Calculations on BaAgSeF [P4/nmm] with DFT-HSE06 yield a volume per atom of 23 A^3/atom.
With DFT-r2SCAN, we obtain for Ru₂ScP₂ [I4/mmm] a volume per atom of 15 A^3/atom.
With r²SCAN+U, we obtain for CrGaSbO₆ [P4₂nm] a volume per atom of 10 A^3/atom.
With DFT-r2SCAN, we obtain for C14 Laves phase Fe₂Nb a volume per atom of 14 A^3/atom.
Calculations on VSCl [C2/m] with r²SCAN+rVV10 yield a volume per atom of 20 A^3/atom.
With DFT-r2SCAN, we obtain for Nb₂Hg₂O₇ pyrochlore a volume per atom of 13 A^3/atom.
Calculations on CuPt-ordered InGaP2 [R3m] with HSEsol yield a volume per atom of 22 A^3/atom.
With r²SCAN+rVV10, we obtain for Sc₄O [Cmce] a volume per atom of 19 A^3/atom.
With DFT-r2SCAN, we obtain for PbAs₂O₆ [P3̄1m] a volume per atom of 13 A^3/atom.
With DFT-r2SCAN, we obtain for NiGeS [Pca2₁] a volume per atom of 15 A^3/atom.
Calculations on Y₄P₃ [R3̄m] with optB86b-vdW yield a volume per atom of 25 A^3/atom.
Calculations on BiSb₂S₃ [P3̄m1] with rev-vdW-DF2 yield a volume per atom of 26 A^3/atom.
With r²SCAN+rVV10, we obtain for In₂BeHg₄Te₈ [I4̄m2] a volume per atom of 33 A^3/atom.
With DFT-r2SCAN, we obtain for Pt3Pb2Te2 [R-3m] a volume per atom of 24 A^3/atom.
With HSE06+D3, we obtain for ScGaTe3 [Cmc21] a volume per atom of 29 A^3/atom.
Calculations on La₄GeP₂ [Cmcm] with r²SCAN+rVV10 yield a volume per atom of 30 A^3/atom.
With r²SCAN+rVV10, we obtain for Cu₃AsS₄ [I4̄2m] a volume per atom of 18 A^3/atom. Experimentally, Cu3AsS4 (Pmn21) has a volume of 18.37 Å³/atom (diffraction).
Calculations on MgLa₂Sb₄ [P4̄m2] with DFT-r2SCAN yield a volume per atom of 31 A^3/atom.
With r²SCAN+U, we obtain for VGaO₃ [R3̄] a volume per atom of 10 A^3/atom.
With r²SCAN+U+rVV10, we obtain for Fe₂MnCl₈ [C2/m] a volume per atom of 23 A^3/atom.
Calculations on AcN [Fm3̄m] with DFT-r2SCAN yield a volume per atom of 21 A^3/atom.
Calculations on Cu₃Y₄Sb₈ [I4̄2m] (spin-unpolarized) with r²SCAN+rVV10 yield a volume per atom of 24 A^3/atom.
With DFT-r2SCAN, we obtain for Sn₃MgBa₃ [C2/m] a volume per atom of 37 A^3/atom.
With DFT-r2SCAN, we obtain for Ag₂RuSc₈ [C2/m] a volume per atom of 21 A^3/atom.
Calculations on HgAg₂SiS₄ [Pna2₁] with DFT-r2SCAN yield a volume per atom of 22 A^3/atom.
With HSEsol, we obtain for SnCdTeO₆ [P312] a volume per atom of 13 A^3/atom.
Calculations on InCd₂AgS₄ [Cm] with r²SCAN+rVV10 yield a volume per atom of 25 A^3/atom.
Calculations on LiAlTe2 [I-42d] with r²SCANh yield a volume per atom of 30 A^3/atom.
Calculations on AlSbO3 [P21/c] with DFT-HSE06 yield a volume per atom of 13 A^3/atom.
Calculations on NaH₂AsO₄·H₂O [P2₁2₁2₁] with DFT-r2SCAN yield a volume per atom of 10 A^3/atom. As measured, NaAsH4O5 (P21/m) has a volume of 10.66 Å³/atom (diffraction).
Calculations on MgCa₂Na₄Si₂N₆ [C2/m] with DFT-r2SCAN yield a volume per atom of 13 A^3/atom.
With r²SCAN+rVV10, we obtain for La₂SrTe₃ [P3̄m1] a volume per atom of 35 A^3/atom.